Simulation summary

Calculations on Al3NiRhCo [P4mm, #99] (using the IrRhNiAl3 cell parameters) with BLYP yield a total magnetic moment per atom of 0.09 μB/atom.
With PBE, we obtain for TiHfSi4 [Amm2, #38] ((010) biaxial strain, ε_∥ = -1.5%, ε_⊥ = 0) a near-Fermi-level density of states (DOS, window half-width ≈ 0.2 eV) of 0.235 states/eV per atom and a mean biaxial stress (tension positive) of -4.854 GPa.
With PBE, we obtain for Zr2HfS6 [P-3m1, #164] (P = 2 GPa) an average volume per atom of 18.9 Å³ per atom.
Calculations on Pd4GeSi [P-6] with PBE yield a formation enthalpy of -0.62 eV atom⁻¹.
With PET-OMat-S (machine-learned potential), we obtain for Ba3SeTe2 [P3m1] (P3m1 order with 31% unlike pairs) a bulk modulus B_0 of 30 GPa.
With PBE, we obtain for Al3PAs2 [Imm2, #44] (uniaxially strained by +1% along [100]) an average volume per atom of 22.7 Å³ per atom.
With PBE+D3, we obtain for GaInAs2 [Cm, #8] an average volume per atom of 26.0 Å³ per atom.
With PBE, we obtain for NbHfCN [R3m, #160] a near-Fermi-level density of states (DOS, window half-width ≈ 0.2 eV) of 0.340 states/eV per atom and an average Fermi velocity of 6.547 10⁵ m/s.
Calculations on Nb2Ta2HfC5 [Imm2, #44] (+3% isotropic strain within the (001) plane) with PBE yield a longest Hf–neighbour distance in the first coordination sphere of 2.318 Å and a relative change in the (001) interplanar spacing of -1.659 %.
With PBE, we obtain for 15R-ZnS [R3m] (-1% biaxial strain in the (0001) plane) an electron effective mass m* of 0.17 m₀. Measurements on unstrained ZnS (phase not stated) find an electron mass of 0.28 m_e (at Γ).
Calculations on AlGaIn2Sb4 [Pmm2, #25] with PBE0@PBE yield a calculated lowest direct bandgap of 1.537 eV.
Calculations on SbFeNi2O6 [P21/c] with PBE+U yield a unit-cell parameter a of 5.226 Å, a unit-cell parameter b of 5.319 Å, a lattice parameter c of 9.212 Å and a β (conventional cell) of 123.6 °.
With r2SCAN, we obtain for Zr2LaKO6 [Pmm2, #25] (remark: doubtful: it includes the strain energy of another functional's geometry) a formation enthalpy of -3.54 eV atom⁻¹.
Calculations on AlIn2P2As [Imm2, #44] (using the In2GaP2As cell parameters) with LDA yield a hole conductivity effective mass (directional harmonic mean) of 0.168 m₀.
Calculations on MoReTe4 [P-6m2, #187] with rev-vdW-DF2 yield a formation enthalpy of -0.01 eV atom⁻¹.
Calculations on TiZrPb2O6 [P4mm, #99] (uniaxially strained by -2% along [001]) with PBEsol yield a calculated lowest direct bandgap of 2.780 eV.
With PBEsol, we obtain for BaCuGaP2 [I-4m2] (+1% uniaxial strain along [100], other dimensions held) a total energy per atom referenced to zero strain of 0.628 meV per atom.
Calculations on Al2GaP3 [Imm2, #44] with r2SCAN+rVV10 yield a formation enthalpy of -0.65 eV atom⁻¹.
With PBE+D3(BJ), we obtain for Ta2Mo2O11 [R-3m] an electron effective mass m* of 0.71 m₀.
With PBE0, we obtain for BN [Fmm2] a calculated lowest direct bandgap of 6.666 eV. Measurements on BN (hexagonal (h-BN), P63/mmc) find a smallest direct gap of 6.4 eV (film, 300 K, photocurrent spectroscopy).
Calculations on zinc-blende SnGe with PBE yield a formation enthalpy of 0.02 eV atom⁻¹.
With MACE-MPA-0 (machine-learned potential), we obtain for CrP [F-43m] a ΔE (vs. Pnma phase) of 617.4 meV per atom.
With MACE-MPA-0 (machine-learned potential), we obtain for NbTiHf2Si4 [Pmmm, #47] (remark: without LO-TO splitting) a highest phonon wavenumber at q = 0 (without LO–TO splitting) of 388 cm-1.
Calculations on Ni5CoFe2 [Pmmm, #47] ((100) biaxial strain, ε_∥ = -2.4%, ε_⊥ = 0) with MEAM (force field) yield a total energy per atom referenced to zero strain of 18.52 meV per atom and a mean biaxial stress (tension positive) of -11.66 GPa.